{"compound": "δ-Er2S3", "space_group": "P2_1/m", "method": "OFR2", "atomic volume [Å^3/atom]": 22.5, "experiment": "volume 22.95 Å³/atom (diffraction)"}
{"compound": "chalcopyrite CdSiAs2", "space_group": "I-42d", "system": "on the r2SCAN structure", "method": "LC-ωPBE", "calculated E_gap [eV]": 5.82, "experiment": "band gap 1.55 eV"}